Calculated properties

GaZr₄N₂S (P6̄m2); DFT (PBEsol); theoretical electronic band gap: 0.00 eV
wolframite-type TaScO₄ (P2/c), (010) biaxial strain, ε∥ = +1.5%, ε⊥ = 0; DFT (PBEsol); theoretical electronic band gap: 3.95 eV
Si₂Se₃ (R3̄m); HSE06 hybrid DFT; theoretical electronic band gap: 0.00 eV
SrTiO₃ (strontium titanium oxide) (R3̄), +3% equibiaxial strain in (101̄0); HSE06 hybrid DFT; theoretical electronic band gap: 5.22 eV [observed: unstrained SrTiO3 (perovskite, Pm-3m): band gap = 3.1 eV (indirect)]
Pt6AuSb (Fm-3m); HISS; theoretical electronic band gap: 0.00 eV
intermetallic Ba₂PtAu (Amm2), at p = 6 GPa; HSE12s; theoretical electronic band gap: 0.00 eV
Ga₃BN₄ (P6₃mc); HSE06 hybrid DFT; theoretical electronic band gap: 3.77 eV
ZrTa₂MoB₄ (zirconium tantalum molybdenum boride) (Pmm2); HSE06 hybrid DFT; theoretical electronic band gap: 0.00 eV
Hg₄SSe₂Te (R3m); MN15-L; theoretical electronic band gap: 0.00 eV
AgMgRhH₆ (silver magnesium rhodium hydride) (F4̄3m); AM05; theoretical electronic band gap: 1.83 eV
MgZnSe₂ (magnesium zinc selenide) (P4̄m2), +2.25% equibiaxial strain in (001); DD-RSH-CAM; theoretical electronic band gap: 3.22 eV
Rh2O3(II)-type Ga₂O₃; HSE06 hybrid DFT; theoretical electronic band gap: 4.33 eV [observed: Ga2O3 (β): band gap = 4.6 eV (bulk sample, REELS)]
AlB2-type MnB₂, -0.75% [11̄00] uniaxial strain; r2SCAN+SOC; theoretical electronic band gap: 0.00 eV [observed: unstrained MnB2 (P6/mmm): band gap = 0 eV (a metal, no gap)]
ZrKCs₂OH₅ (I4mm); HSE06 hybrid DFT; theoretical electronic band gap: 3.08 eV
Hg₂STe (P4̄m2), +1% equibiaxial strain in (001); r2SCAN meta-GGA; theoretical electronic band gap: 0.00 eV
CaSnN₂ (calcium tin nitride) (P4/nmm); HSE06 hybrid DFT; theoretical electronic band gap: 1.52 eV [observed: CaSnN2 (R-3m): band gap = 2.3 eV (UV-vis diffuse reflectance)]
Al₇InN₅P₃ (Pm); HSEsol; theoretical electronic band gap: 0.94 eV
Sr₄O₃F₂ (C2/m); DD-RSH-CAM; theoretical electronic band gap: 7.09 eV
CdCN2 (R-3m); TASK; theoretical electronic band gap: 3.48 eV
intermetallic LaHf₂Cd₃In₆ (C2/m), at the lattice parameters of LaHf₂Zn₃In₆; HSE06 hybrid DFT; theoretical electronic band gap: 0.00 eV
chalcopyrite AlCuTe₂; r2SCAN meta-GGA; theoretical electronic band gap: 1.65 eV [observed: band gap = 2.06 eV]
T′-CuLa₂O₄ (I4/mmm), +1% equibiaxial strain in (110); HISS; theoretical electronic band gap: 0.00 eV
intermetallic TaPd₅ (P2/m); optB86b-vdW; theoretical electronic band gap: 0.00 eV
Ca₂MgN₂ (calcium magnesium nitride) (C2/m), +0.5% equibiaxial strain in (001); HSE06 hybrid DFT; theoretical electronic band gap: 1.15 eV